Calculated properties

Calculations on antifluorite Li2S (-1% axial strain in the [111] direction) with PBEsol yield a calculated minimum direct energy gap of 4.220 eV.
With HSE06, we obtain for B3 AlP (2 GPa) a calculated minimum direct energy gap of 4.444 eV. As measured, AlP (F-43m) at ambient pressure has a smallest direct gap of 3.6 eV (298 K).
With HSE06, we obtain for wurtzite OZn (biaxial ε_∥ = +2%, (0001) plane) a calculated minimum direct energy gap of 2.518 eV. In experiments on unstrained OZn (wurtzite, P63mc), the band gap is 3.37 eV.
Calculations on the sodium indium selenide NaInSe2 in R-3m, #166 with r2SCAN yield a calculated minimum direct energy gap of 1.779 eV.
With GW (G₀W₀@PBE), we obtain for the magnesium beryllium nitride MgBe2N2 in P-3m1, #164 (-1% axial strain in the [0001] direction) a calculated minimum direct energy gap of 6.925 eV.
With GW (G₀W₀@PBEsol), we obtain for zinc-blende GaAs in F-43m (+3% uniaxial strain along [001]) a calculated minimum direct energy gap of 1.001 eV. As measured, unstrained GaAs (zincblende, F-43m) has a band gap of 1.42 eV (300 K, spectroscopic ellipsometry).
With HSE06, we obtain for Nowotny–Juza LiPZn (3 GPa) a calculated minimum direct energy gap of 2.850 eV.
With HSE06@PBE, we obtain for SrAlGeH in P3m1 (+1% biaxial strain in the (0001) plane) a calculated minimum direct energy gap of 1.674 eV.
Calculations on perovskite CdCsF3 with PBE yield a calculated minimum direct energy gap of 4.470 eV.
Calculations on beta-AgI in P63mc, #186 with HSE06@PBE yield a calculated minimum direct energy gap of 2.451 eV. As measured, AgI (P63mc) has a band gap of 2.8 eV.
With GW (G₀W₀@PBE), we obtain for ScAlN2 in P-4m2 (-2.4% biaxial strain in the (001) plane, other dimensions held) (remark: doubtful: the pseudopotential, basis or grid may have caused an error) a calculated minimum direct energy gap of 4.307 eV.
With PBE, we obtain for diamond cubic Si in Fd-3m a calculated minimum direct energy gap of 2.558 eV. In experiments on it, the smallest direct gap is 3.35 eV (diamond structure, at Gamma point).
Calculations on rock-salt BaSe in Fm-3m, #225 (biaxial ε_∥ = +2%, (001) plane) with GW (G₀W₀@PBE) yield a calculated minimum direct energy gap of 3.365 eV. As measured, unstrained BaSe (NaCl structure, Fm-3m) has a smallest direct gap of 3.66 eV (2 K, at X).
With GLLB-SC, we obtain for CdS in P63mc a calculated minimum direct energy gap of 2.410 eV. Experimentally, CdS (sphalerite, F-43m) has a band gap of 2.4 eV.
With LDA, we obtain for wurtzite InN in P63mc (at 6 GPa) (remark: doubtful: the gap is so narrow that the bands may be crossed or inverted) a calculated minimum direct energy gap of 0.076 eV. Measurements on InN (P63mc) at ambient pressure find a band gap of 0.7 eV (photoluminescence).
With PBE0@PBE, we obtain for CuAu-ordered AlGaN2 in P-4m2, #115 a calculated minimum direct energy gap of 4.826 eV.
With HSE06@PBE, we obtain for Al2BP3 in I-4m2, #119 a calculated minimum direct energy gap of 1.809 eV.
With HSE06@PBE, we obtain for C2Ca-I in I4/mmm, #139 a calculated minimum direct energy gap of 3.759 eV.
Calculations on 6H-CSi (+3% axial strain in the [0001] direction) with PBE0@PBE yield a calculated minimum direct energy gap of 4.742 eV. Measurements on unstrained CSi (cubic, F-43m) find a smallest direct gap of 6.0 eV (300 K).
With PBE, we obtain for rock-salt CsF (1 GPa) a calculated minimum direct energy gap of 5.803 eV.
Calculations on Ruddlesden-Popper Ba2SnO4 in I4/mmm with optB88-vdW yield a calculated minimum direct energy gap of 2.520 eV.
With LDA, we obtain for C2HfSi in P3m1, #156 (+2% axial strain in the [1-100] direction) a calculated minimum direct energy gap of 1.481 eV.
Calculations on CsLuS2 in R-3m with HSE06@PBE yield a calculated minimum direct energy gap of 3.753 eV.
Calculations on Al3AsSb2 in P3m1 (+3% uniaxial strain along [0001]) with PBEsol yield a calculated minimum direct energy gap of 0.306 eV.
Calculations on matlockite ClFPb with PBE yield a calculated minimum direct energy gap of 3.466 eV. As measured, it has an optical gap of 4.59 eV (single crystal, transmission edge).
With HSE06@PBE, we obtain for O2Si in Cc, #9 (3 GPa) a calculated minimum direct energy gap of 7.804 eV. In the lab, O2Si (P42/mnm) at ambient pressure shows an optical gap of 8.75 eV (single crystal, 290 K, optical absorption threshold).
With PBE, we obtain for the lithium arsenide Li3As in Fm-3m, #225 (at the lattice parameters of Li3Sb) a calculated minimum direct energy gap of 1.329 eV.
Calculations on B1 INa (1.5 GPa) with LDA yield a calculated minimum direct energy gap of 3.647 eV. Experimentally, INa (Fm-3m) at ambient pressure has an optical gap of 5.6 eV (lowest absorption peak).
Calculations on the lithium antimonide Li3Sb in Fm-3m, #225 (+1% axial strain in the [111] direction) with vdW-DF-cx yield a calculated minimum direct energy gap of 2.155 eV. Experiment gives Li3Sb (Fm-3m) a smallest direct gap of 3.1 eV (film, optical).
Calculations on half-Heusler RhSbTi with HSE06 yield a calculated minimum direct energy gap of 2.454 eV.
With B3LYP, we obtain for frankdicksonite (BaF2) (-1.2% axial strain in the [001] direction) a calculated minimum direct energy gap of 9.199 eV. In experiments on unstrained BaF2 (fluorite, Fm-3m), the smallest direct gap is 11.0 eV (single crystal, Γ15-Γ1 interband transition, above exciton peak, reflection spectra).
Calculations on zinc-blende SiGe in F-43m (-1.6% biaxial strain in the (001) plane) with PBEsol yield a calculated minimum direct energy gap of 1.700 eV.